Computed values

Experimentally, CaAg (Cmcm) has a formation enthalpy of -56 kJ/mol, or -0.29 eV per atom (by solution calorimetry). CaAg intermetallic (space group Pm-3m) was studied in DFT-r2SCAN, where its ΔEf equals -0.28 eV atom⁻¹.
Within r2SCAN+rVV10, Mg2GeTeBr4 (space group R-3m) is found to have a ΔEf of -1.29 eV atom⁻¹.
Y2MnS4 (space group Fd-3m) was studied in DFT-r2SCAN, where its ΔEf equals -2.02 eV atom⁻¹.
F3 O1 Ru1 (space group C2) was studied in DFT-r2SCAN, where its ΔEf equals -1.70 eV atom⁻¹.
Within DFT-PBE, the manganese iron cobalt arsenide Mn3Fe2CoAs3 (space group Amm2) is found to have a ΔEf of -0.19 eV atom⁻¹.
Sb1 Se3 Y3 (space group Pm-3m) was studied in DFT-r2SCAN, where its ΔEf equals -1.79 eV atom⁻¹.
elpasolite CLLB was studied in DFT-HSE06, where its ΔEf equals -2.03 eV atom⁻¹.
Within DFT-HSE06, LuO (space group Fm-3m) is found to have a ΔEf of -2.60 eV atom⁻¹.
Within r2SCAN+rVV10, Br2 H6 N2 Ni1 (space group Cm) is found to have a ΔEf of -0.52 eV atom⁻¹.
Within DFT-r2SCAN, the rubidium yttrium tin sulfide Rb2Y2SnS6 (space group P-31m) is found to have a ΔEf of -1.67 eV atom⁻¹.
As measured, Ni3TeO6 (R3) has a formation enthalpy of -1265 kJ/mol (powder, 298 K, transpiration vapour pressure). Within r2SCAN+U, Ni3TeO6 (space group P-31c) is found to have a ΔEf of -1.20 eV atom⁻¹.
monoclinic calcium ferrate(IV) was studied in PBE0, where its ΔEf equals -2.07 eV atom⁻¹.
As1 Ni1 P1 Pa2 (space group P63/mmc) was studied in DFT-r2SCAN, where its ΔEf equals -1.18 eV atom⁻¹.
Ge1 I2 Y2 (space group R-3m) was studied in rev-vdW-DF2, where its ΔEf equals -1.29 eV atom⁻¹.
Within r2SCAN+rVV10, KCON (space group R-3c) is found to have a ΔEf of -1.18 eV atom⁻¹.
Measurements on Cu2S (phase not stated) find a formation enthalpy of -79.5 kJ/mol, or -0.275 eV/atom. copper(I) sulfide (Cu2S) (space group P4/nmm) was studied in r2SCAN+rVV10, where its ΔEf equals -0.14 eV atom⁻¹.